compound, symmetry, system, experimental value, method, remark, result
tetragonal Al2AsSb, P-4m2, -, -, PET-MAD-S 1.6+D3(BJ) (machine-learned potential), -, softest optical mode frequency at q = 0 (negative if unstable) 81.85 cm⁻¹
monoclinic NbTa2Se2Te4, Cm, +0.75% uniaxial deformation along [001], -, PBE+D3(BJ), -, first-shell Nb bond distance (max.) 3.168 Å; mean transverse strain ε_trans -0.157 %
trigonal SiGe, P-3m1, -3% uniaxial deformation along [0001], -, DFT-PBEsol, -, V/N 21.0 Å³ per atom
NiCu, Pm-3m, -, -, revPBE, doubtful, N(E) within ~0.2 eV of E_F 1.207 states/eV per atom; spin polarization ratio near the Fermi energy -56.01 %
tetragonal VSrSb2, I4/mmm, using the SrVBi2 cell parameters, -, DFT-PBEsol, -, N(E) within ~0.2 eV of E_F 0.671 states/eV per atom; max. atomic spin moment m_s 2.400 μB
Na3ClI2, P-3m1, +3% biaxial strain in the (0001) plane, -, DFT-PBE, -, out-of-plane strain ε_⊥ for the (0001) orientation -2.527 %
B-alpha SnCsI3, -, -1% uniaxial deformation along [001], -, SevenNet-l3i5 (machine-learned potential), -, strain energy per atom 0.492 meV atom⁻¹; uniaxial stress (tension positive) -0.320 GPa
trigonal AlGa5N4P2, P3m1, (0001) plane strained biaxially by -4.5%, -, PBE+D4, -, calculated bandgap energy 0.00 eV
orthorhombic Ni3PdSi4, Pmc21, -, -, DFT-r2SCAN, -, formation energy per atom -0.46 eV per atom
trigonal PbSi3C3Sn, P3m1, shear strain of +4.5% between the [1-100] and [0001] directions, -, DFT (LDA), -, N(E) within ~0.2 eV of E_F 0.210 states/eV per atom
monoclinic TiZrPb2O6, Cm, -, -, DFT-r2SCAN, -, V/N 13.8 Å³ per atom
orthorhombic ZrTiO4, Cmmm, -, -, MACE-MPA-0+D3(BJ) (machine-learned potential), -, energy difference ΔE with respect to the R-3m phase -87.47 meV atom⁻¹
Sb2Te3, R-3m, +2% biaxial strain in the (0001) plane, "unstrained Sb2Te3 (R-3m): volume 31.97 Å³/atom (302 K, diffraction)", PBEsol+D3, -, V/N 31.0 Å³ per atom
TaRe2Mo2P5, Amm2, at 2.5 GPa, -, DFT-PBE, -, V/N 14.5 Å³ per atom
hexagonal MoN, P63/mmc, +1.6% uniaxial deformation along [0001], -, RPBE, -, N(E) within ~0.2 eV of E_F 0.384 states/eV per atom
monoclinic Sn3Ge5Se7Te, Pm, -, -, PBE+D2, -, calculated bandgap energy 0.55 eV
m-ZrLi2O3, -, (001) plane strained biaxially by -0.5%, -, rigid-ion Morse (force field), -, "strain energy per atom 0.338 meV atom⁻¹; average in-plane normal stress (+ tensile, − compressive) -1.094 GPa"
hexagonal BeZrSi, P63/mmc, (11-20) plane strained biaxially by -3%, -, DFT-PBEsol, -, softest optical mode frequency at q = 0 (negative if unstable) 192.9 cm⁻¹
orthorhombic HgZnAu2Ca3Sr3, Amm2, (001) plane strained biaxially by +1.2%, -, PET-OMAD-S (machine-learned potential), -, "strain energy per atom 1.282 meV atom⁻¹; average in-plane normal stress (+ tensile, − compressive) 0.566 GPa"
rhombohedral GaAl3O6, R-3, ordered R-3 structure with 50% unlike-atom pairs, -, DFT-PBEsol, -, mass density 4.618 g cm⁻³; avg. NN distance r_NN 1.871 Å; a 4.835 Å; unit cell dimension c 26.28 Å
trigonal ReWS3Te, P3m1, -, -, DFT-r2SCAN, -, net spin moment 0.11 Bohr magnetons per atom
rhombohedral Li9P2N, R-3m, "(10-10) plane strained biaxially by +3%, remaining dimensions unchanged", -, GLLB-SC, -, directional harmonic mean hole mass ⟨1/m_h*⟩⁻¹ 1.100 m₀
rhombohedral NiMoSi4, R-3m, -, -, DFT (LDA), doubtful: it includes the strain energy of another functional's geometry, formation energy per atom -0.24 eV per atom
RbAgGeF6, P3m1, +0.8% uniaxial strain along [0001], -, DFT-PBE, -, mean transverse strain ε_trans -0.124 %
orthorhombic In8P3As5, Amm2, -, -, PET-OMat-S (machine-learned potential), -, θ_D^el 254.6 K
cubic perovskite TiCaO3, -, -, -, DFT-PBE, doubtful, directional harmonic mean hole mass ⟨1/m_h*⟩⁻¹ 1.182 m₀
Al2NP, P3m1, -2.25% biaxial strain in the (10-10) plane, -, MACE-MPA-0 (machine-learned potential), -, softest optical mode frequency at q = 0 (negative if unstable) 159.1 cm⁻¹
monoclinic Ga3Al3As4P2, Cm, -, -, PET-OMAD-S+D3(BJ) (machine-learned potential), -, Voigt–Reuss–Hill shear modulus 38.18 GPa; polycrystalline Young's modulus (Hill) 98.10 GPa; Poisson's ratio (Hill) 0.285; calculated Vickers hardness (empirical relation) 5.765 GPa; longitudinal acoustic velocity (polycrystalline average) 5.473 km s⁻¹; aggregate shear-wave velocity V_S 3.003 km s⁻¹
trigonal Zn3MgSe2Te2, P3m1, -, -, DFT-PBEsol, -, mass density 5.029 g cm⁻³; avg. NN distance r_NN 2.527 Å; a 4.180 Å; unit cell dimension c 27.65 Å; mean distance between the zinc site and the 4 closest atoms 2.543 Å
trigonal GaScN2, P3m1, -, -, PET-MAD-S 1.6 (machine-learned potential), -, softest optical mode frequency at q = 0 (negative if unstable) 150.2 cm⁻¹
galena (PbS), Fm-3m, -, electron mass 0.16 m_e (halite), DFT-PBE, -, m_e* 0.16 m₀
tetragonal Bi, P4/nmm, external pressure of 1 GPa, -, SCAN, doubtful, N(E) within ~0.2 eV of E_F 0.540 states/eV per atom; average Fermi velocity 14.19 10⁵ m/s